Calculated properties

When In2GaAlO6 [R3] (biaxial ε∥ = +4.5%, (10-10) plane) is calculated with r2SCAN, the cell volume per atom is 11.4 A^3/atom. When Co3Pd5Ni2 [P3m1] (at a pressure of 5 GPa) is calculated with EAM (force field), the cell volume per atom is 12.8 A^3/atom. When willemite-II Si3N4 is calculated with PET-OMat-S+D3(BJ) (machine-learned potential), the cell volume per atom is 9.6 A^3/atom. Experimentally, Si3N4 (P63/m) has a volume of 10.42 Å³/atom (diffraction). We ran PET-OMat-S (machine-learned potential) on Li2MgZnH6 [Fm-3m] and found that its cell volume per atom is 9.9 A^3/atom.